Computed values

orthorhombic Mn2PaTaO8 (space group Imm2); r²SCAN+U; cell volume per atom: 12.4 Å³/atom
orthorhombic TlZn2F5 (space group Cmcm); r²SCAN; cell volume per atom: 14.1 Å³/atom
orthorhombic Y4CuTe (space group Pnma); r²SCAN; cell volume per atom: 26.8 Å³/atom
tetragonal Tm4Mn4Sn7 (space group I4/mmm); r²SCAN; cell volume per atom: 22.1 Å³/atom [experiment: volume 21.54 Å³/atom (diffraction)]
orthorhombic ordered Zr0.5Ti0.5Pd2 (space group Cmcm); r²SCAN; cell volume per atom: 16.0 Å³/atom
monoclinic Ti5S8 (space group Pm); r²SCAN+rVV10; cell volume per atom: 18.1 Å³/atom
cubic Ni4InSe8 (space group F-43m); r²SCAN; cell volume per atom: 21.3 Å³/atom
monoclinic Ba2AgO (space group P2_1/c); r²SCAN+rVV10; cell volume per atom: 29.8 Å³/atom
BaAgAs (space group P-6m2); r²SCAN+rVV10; cell volume per atom: 27.3 Å³/atom [experiment: BaAgAs (P63/mmc): volume 27.32 Å³/atom (diffraction)]
rhombohedral La2NS (space group R-3m); r²SCAN; cell volume per atom: 21.9 Å³/atom
cubic BaPdGa (space group P2_13); r²SCAN; cell volume per atom: 27.3 Å³/atom
monoclinic NaLi2(NH)(NH2) (space group Pm); r²SCAN; cell volume per atom: 8.9 Å³/atom
LaAg2Sn2 (space group P4/nmm); r²SCAN; cell volume per atom: 24.6 Å³/atom
cubic Tb6Mn23 (space group Fm-3m); r²SCAN; cell volume per atom: 17.9 Å³/atom
monoclinic C2H12FFeN6O8S2 (space group C2/c); r²SCAN+rVV10; cell volume per atom: 9.3 Å³/atom [experiment: volume 9.69 Å³/atom (293 K, diffraction)]
orthorhombic TiVFe (space group Cmcm); r²SCAN; cell volume per atom: 13.4 Å³/atom
orthorhombic Rh3Zn5 (space group Cmmm); r²SCAN; cell volume per atom: 13.4 Å³/atom
orthorhombic Ti13Ge3 (space group Pmm2); r²SCAN; cell volume per atom: 16.4 Å³/atom
orthorhombic YSc2IrO8 (space group Cmmm); r²SCAN; cell volume per atom: 12.5 Å³/atom
trigonal CaLaPt2P2 (space group P-3m1); r²SCAN; cell volume per atom: 20.5 Å³/atom
triclinic C24H22O12P4Rb2 (space group P-1); r²SCAN+rVV10; cell volume per atom: 10.2 Å³/atom
monoclinic TlSrO2Cl (space group P2_1/m); r²SCAN; cell volume per atom: 23.6 Å³/atom
trigonal Ta3TeI7 (space group P3m1); r²SCAN+rVV10; cell volume per atom: 32.0 Å³/atom
orthorhombic RbMnP3O9 (space group Pnma); r²SCAN+U; cell volume per atom: 15.2 Å³/atom